Calculated properties

compound & symmetry & functional & remark & volume per atom [Å³/atom] & experiment \\
\hline
TaGe2 & P6222 & DFT (r2SCAN) & - & 16.0 & volume = 15.79 Å³/atom (diffraction) \\
MnPd4Cu3Ni & Fmm2 & DFT (PBEsol) & - & 12.9 & - \\
In3Ga5P4As4 & Cm & MACE-MPA-0+D3(BJ) (machine-learned potential) & - & 23.6 & - \\
Ir$_4$NiPdSi$_4$ & C2/m & SevenNet-l3i5 (machine-learned potential) & - & 14.4 & - \\
Ba3Cu6SiGe2 & C2/m & SevenNet-l3i5 (machine-learned potential) & - & 22.2 & - \\
ZrNbAlC & P$\bar{6}$m2 & DFT (PBEsol) & - & 15.5 & - \\
SrMg$_{6}$Al$_{2}$ & P4/mmm & hybrid DFT (HSE06) & - & 24.4 & - \\
ZrFeRhGa & F$\bar{4}$3m & DFT (r2SCAN) & - & 14.6 & - \\
La$_{3}$Rh$_{2}$InGa$_{2}$ & Amm2 & HSEsol & - & 23.4 & - \\
GaTaO4 & I41md & r2SCAN+D3(BJ)-ATM & - & 10.8 & - \\
TiVN$_{2}$ & P4/mmm & SCAN & - & 9.0 & - \\
MgHg$_{7}$S$_{2}$Te$_{6}$ & Pm & DFT (r2SCAN) & - & 33.2 & - \\
CoNi$_3$Pt$_2$Ru & Imm2 & hybrid DFT (HSE06) & doubtful: the cell isn't fully relaxed & 13.3 & - \\
CaPbSn$_{2}$TeS$_{3}$ & C2/m & DFT (r2SCAN) & - & 27.4 & - \\
Cd$_{2}$HgSe$_{2}$Te & P3m1 & DFT (PBEsol) & - & 30.2 & - \\
Ca$_{3}$RhCu & Pmmn & GAM & doubtful: it relaxed to a cell whose proportions differ from the given one's by over 8% & 26.7 & - \\